First-principles data

Compound; Symmetry; Method; Remark; Mean atomic volume [Å^3/atom]; expt.
Heusler Co2TiGa; -; vdW-DF-cx; -; 12.0; volume = 12.47 Å³/atom (diffraction)
hcp Sc; P63/mmc; r²SCAN; -; 24.9; volume = 24.81 Å³/atom (diffraction)
CdSnP2 chalcopyrite; -; revPBE+D3; -; 24.8; -
3R-ZrCl2; -; HSE06+D3; -; 20.4; volume = 21.33 Å³/atom (diffraction)
matlockite-type BiOCl; -; DFT-LDA; -; 17.7; volume = 18.52 Å³/atom (diffraction)
orthorhombic AgVO2(IO3)2; Pccn; r²SCAN; -; 14.0; -
monoclinic Tl2SnS3; C2/m; GGA-PBEsol; -; 26.7; volume = 27.15 Å³/atom (diffraction)
Ca(OH)2; P-3m1; vdW-DF2; -; 11.5; volume = 10.96 Å³/atom (298 K, diffraction)
cubic PbF2; Fm-3m; vdW-DF2; -; 18.7; volume = 18.02 Å³/atom (diffraction)
chalcopyrite ZnSiP2; -; r²SCAN; -; 18.9; -
monoclinic ErCl3; C2/m; GGA-PBEsol; -; 31.8; -
Na2Ga2GeS6; Fdd2; revTPSS; -; 24.1; volume = 23.31 Å³/atom (293 K, diffraction)
triphylite (LiFePO4); -; r²SCAN; -; 10.3; volume = 10.40 Å³/atom (293 K, diffraction)
cubic Li2ZnGe; F-43m; r2SCAN0; -; 14.1; volume = 14.28 Å³/atom (diffraction)
orthorhombic HgCdSBr; Cmmm; MS2; -; 27.4; -
orthorhombic Cs2HgSn3Se8; P212121; revPBE; it relaxed far from the starting structure; 43.6; volume = 33.20 Å³/atom (293 K, diffraction)